Calculated properties

According to DFT-PBEsol, potassium lutetium sulfide (R3̄m) ((101̄0) biaxial strain, ε = +3%) has a volume of 25 Å³/atom. Experiment gives unstrained KLuS2 (R-3m) a volume of 24.61 Å³/atom (301 K, diffraction).
According to DFT-r2SCAN, MgAs₂O₆ (P4₂/mnm) (remark: doubtful: it includes the strain energy of another functional's geometry) has a formation energy of -1.7 eV/atom.
According to DFT (LDA), ZnSnO2 (P4/nmm) has a volume of 16 Å³/atom.
At the MACE-MPA-0 (machine-learned potential) level, Ge2TiSnO6 (R3m) shows a shear modulus (Hill average) of 23.25 GPa, a Young's modulus (Hill average) of 63.80 GPa, an elastic constant C11 of 172.2 GPa, an elastic constant C12 of 101.0 GPa, an elastic constant C13 of 38.81 GPa and an elastic constant C33 of 101.4 GPa.
At the SevenNet-0 (machine-learned potential) level, silicon pyrophosphate (P6₃/m) ((0001) biaxial strain, ε = -1.5%) shows a lowest optical phonon at the zone centre (negative if imaginary) of 87.92 cm⁻¹.
At the SevenNet-0 (machine-learned potential) level, BaSrAl8 (Cmmm) (+0.8% uniaxial strain along [100]) shows a lowest optical phonon at the zone centre (negative if imaginary) of 34.67 cm⁻¹.
At the DFT-PBEsol level, NbVN₂ (P6̄) shows a calculated band gap of 0.0 eV.
According to PBE+D3(BJ), Al₅As₄Sb (I4̄m2) ((001) biaxial strain, ε = +1%) has an energy relative to the unstrained cell of 1.512 meV/atom and a mean in-plane stress, positive in tension of 0.998 GPa.
At the DFT-PBE level, AuCuFe2As2 (P-4m2) shows a density of states within about 0.2 eV of the Fermi level of 0.914 states/eV per atom, a spin polarisation near the Fermi level of -50.12 % and a largest spin moment on one atom of 2.253 μB.
According to DFT (LDA), HfSi₂N₄ (Pm) (-2% strain applied along the [010] axis) has a longest distance from Si to its first shell of neighbours of 1.824 Å and a mean transverse strain of 0.437 %.
At the DFT-PBEsol level, Au₄N₃Cl₃ (C2) (+2% strain applied along the [010] axis) shows a calculated band gap of 0.5 eV.
At the HSE06@PBE level, GaB₅N₃Sb₃ (C2) shows a calculated band gap of 0.9 eV.
According to DFT-PBEsol, Zn₈S₅Se₃ (P3m1) has a formation energy of -0.7 eV/atom.
At the DFT-PBE level, ReTe2 (Pa-3) (-0.8% biaxial strain in the (110) plane) shows a net magnetic moment of 0.2 μB/atom.
At the rev-vdW-DF2 level, PbSnTe3 (R3m) shows a volume of 33 Å³/atom.
According to PET-OMat-S (machine-learned potential), Bh-ordered CoPt (pressurized to 2 GPa) has a volume of 13 Å³/atom. As measured, CoPt (P4/mmm) at ambient pressure has a volume of 13.34 Å³/atom (diffraction).